compound & space group & case & observed & functional & remark & result \\
\hline
Ge3H12GaN & R3m & - & - & PBEsol+D3(BJ) & - & hole mass (harmonic mean over directions) 1.995 m_e \\
Pb$_{5}$C$_{3}$Ge$_{2}$ & I$\bar{4}$m2 & - & - & HISS & doubtful & density of states within about 0.2 eV of the Fermi level 0.162 states/eV per atom \\
Pb$_{3}$SeTe$_{2}$ & Immm & biaxially strained by +1% in the (001) plane & - & PBEsol & - & volume 32 Å³ per atom \\
cobalt silicide CoSi$_{2}$ & I4/mcm & at a pressure of 3 GPa & CoSi2 (Fm-3m) at ambient pressure: volume = 12.87 Å³/atom (diffraction) & PET-OMAD-S (machine-learned potential) & - & volume 12 Å³ per atom \\
ordered AlP$_{0.25}$As$_{0.25}$Sb$_{0.5}$ & Amm2 & keeping the Ga$_{4}$PAsSb$_{2}$ lattice & - & HSE06 & - & computed band gap 1.3 eV \\
CuGePSe & R3m & - & - & r2SCAN+SOC & - & density of states within about 0.2 eV of the Fermi level 0.130 states/eV per atom \\
platinum mercury sulfide PtHgS$_{2}$ & P3m1 & - & - & MACE-MPA-0 (machine-learned potential) & doubtful: it relaxed to a cell whose proportions differ from the given one's by over 8% & energy of formation -0.2 eV per atom \\
ordered Sr$_{0.5}$Ca$_{0.5}$BiO$_{3}$ & R3 & biaxially strained by -2.25% in the (10$\bar{1}$0) plane & - & r2SCAN+D3(BJ)-ATM & - & mean electronic relative permittivity 4.592; long-wavelength refractive index (mean over directions) 2.143 \\
barium palladium zinc silicide BaPdZnSi & R3m & - & - & PBEsol & - & volume 23 Å³ per atom \\
HgZn$_{2}$PI$_{3}$ & Pm & keeping the Zn$_{2}$HgAsI$_{3}$ lattice & - & r2SCAN & - & lowest optical phonon at the zone centre (negative if imaginary) 27.69 cm⁻¹ \\
BeZnTe2 & Cm & - & - & PET-OMAD-S (machine-learned potential) & - & elastic Debye temperature 266.5 K \\
VWCSi & Pmm2 & - & - & PET-MAD-S 1.6 (machine-learned potential) & - & lowest optical phonon at the zone centre (negative if imaginary) 164.1 cm⁻¹ \\
MgIn2Ru3Ir3Sn3 & Imm2 & - & - & r2SCAN & - & density of states within about 0.4 eV of the Fermi level 0.274 states/eV per atom; highest zone-centre vibration of the computed cell 284.9 cm⁻¹; energy of mixing from MgRuIrSn and InRuIrSn in the F-43m structure -26.14 meV/atom \\
CoFeMn$_{2}$Ba$_{2}$P$_{4}$ & C222 & at a pressure of 3 GPa & - & PBEsol & - & volume 17 Å³ per atom \\
Al2SSe2 & Cm & - & - & LAK & doubtful: it includes the strain energy of another functional's geometry & energy of formation -1.1 eV per atom \\
WC-type WN & - & - & - & optB86b-vdW & - & density of states within about 0.2 eV of the Fermi level 0.510 states/eV per atom; mean Fermi velocity 7.139 10⁵ m/s \\